Simulation summary

[DFT (PBEsol)] BaScGeF in P4/nmm, +2% equibiaxial strain in (110) (remark: without LO-TO splitting): top zone-centre optical mode = 254 cm^-1
[DFT (r2SCAN)] InGaO₃ II, P = 3 GPa (remark: without LO-TO splitting): top zone-centre optical mode = 690 cm^-1
[hybrid DFT (HSE06)] Hf₃SnO₈ in P-43m (remark: without LO-TO splitting): top zone-centre optical mode = 745 cm^-1
[DFT (PBEsol)] BaMgPF in P4/nmm (remark: without LO-TO splitting): top zone-centre optical mode = 368 cm^-1
[r²SCAN+D3(BJ)] Ti3PtS4Se2Te2 in P1, on the lattice of Sn3PtS4Se2Te2 (remark: doubtful: a control may not isolate what it is meant to, or may not be quite as described; without LO-TO splitting): top zone-centre optical mode = 386 cm^-1
[Stillinger-Weber (force field)] tiemannite (HgSe), +2% biaxial strain parallel to (110), zero out-of-plane strain (remark: without LO-TO splitting): top zone-centre optical mode = 209 cm^-1 [experiment: unstrained HgSe (F-43m): highest zone-centre phonon 133 cm⁻¹ (90 K, Raman scattering)]
[DFT (r2SCAN)] Zr2AgAuZn2 in P-6m2 (remark: without LO-TO splitting): top zone-centre optical mode = 225 cm^-1
[MACE-MPA-0 (machine-learned potential)] CsCl-type CoAl, +3% equibiaxial strain in (111) (remark: without LO-TO splitting): top zone-centre optical mode = 296 cm^-1
[hybrid DFT (HSE06)] SrCdBiF in P4/nmm, uniaxially strained by +1% along [110] (remark: without LO-TO splitting): top zone-centre optical mode = 217 cm^-1
[SevenNet-0+D3(BJ) (machine-learned potential)] In₂AlP₂As in Cm, P = 1 GPa (remark: without LO-TO splitting): top zone-centre optical mode = 397 cm^-1
[DFT (r2SCAN)] MgZn₃S₄ in R3m (remark: without LO-TO splitting): top zone-centre optical mode = 395 cm^-1
[MACE-MPA-0+D3(BJ) (machine-learned potential)] AgNCO in Cmcm, -2% biaxial strain in the (100) plane (remark: without LO-TO splitting): top zone-centre optical mode = 2059 cm^-1
[DFT (PBEsol)] L12 CrPd₃ in Pm-3m, +4.5% shear deformation between [110] and [001] (remark: not the ground state; without LO-TO splitting): top zone-centre optical mode = 246 cm^-1
[optPBE-vdW] RbAlAsH in P3m1 (remark: without LO-TO splitting): top zone-centre optical mode = 1590 cm^-1
[DFT (PBEsol)] MgHg3S2Se2 in R3m, on the lattice of MgCd3S2Se2 (remark: without LO-TO splitting): top zone-centre optical mode = 314 cm^-1
[DFT (r2SCAN)] Au5InF8 in I-4m2 (remark: without LO-TO splitting): top zone-centre optical mode = 475 cm^-1
[DFT (r2SCAN)] Mn in R-3m, -1% equibiaxial strain in (0001) (remark: without LO-TO splitting): top zone-centre optical mode = 287 cm^-1
[DFT (PBEsol)] Ag₂AsS₃ in Imm2 (remark: without LO-TO splitting): top zone-centre optical mode = 356 cm^-1
[DFT (PBEsol)] TiCuZnSn in Pmmm (remark: without LO-TO splitting): top zone-centre optical mode = 286 cm^-1
[DFT (r2SCAN)] K₂SnSe₃ in P-1 (remark: without LO-TO splitting): top zone-centre optical mode = 267 cm^-1
[DFT (r2SCAN)] CsTl₂BiF₆ in R3 (remark: without LO-TO splitting): top zone-centre optical mode = 439 cm^-1
[DFT (PBEsol)] IrRhZn₄Si₂ in P-6m2 (remark: without LO-TO splitting): top zone-centre optical mode = 412 cm^-1
[DFT (PBEsol)] BaCdOSe in P6₃mc (remark: without LO-TO splitting): top zone-centre optical mode = 500 cm^-1
[GFN1-xTB (tight binding)] hexagonal close-packed Ti, +1.5% shear deformation between [11-20] and [1-100] (remark: without LO-TO splitting): top zone-centre optical mode = 303 cm^-1
[HISS] half-Heusler TiIrAs, P = 2 GPa (remark: without LO-TO splitting): top zone-centre optical mode = 276 cm^-1
[hybrid DFT (HSE06)] BaAgSn3 in I4mm (remark: without LO-TO splitting): top zone-centre optical mode = 165 cm^-1
[DFT (r2SCAN)] Ca₄PTe₂Cl in I4/mmm (remark: without LO-TO splitting): top zone-centre optical mode = 305 cm^-1
[r²SCAN+D3(BJ)] CSe in Pnma, P = 1 GPa (remark: without LO-TO splitting): top zone-centre optical mode = 1052 cm^-1
[r²SCAN+rVV10] SnSO in P2₁2₁2 (remark: without LO-TO splitting): top zone-centre optical mode = 576 cm^-1
[DFT (r2SCAN)] Pb₅ZnSe₂Te₄ in P3m1 (remark: without LO-TO splitting): top zone-centre optical mode = 185 cm^-1
[DFT (PBEsol)] Be2CuInTe4 in I-42m, on the lattice of Be2CuGaTe4 (remark: without LO-TO splitting): top zone-centre optical mode = 482 cm^-1
[PET-OMat-S (machine-learned potential)] AgCuZnTiSe4 in I-4 (remark: without LO-TO splitting): top zone-centre optical mode = 304 cm^-1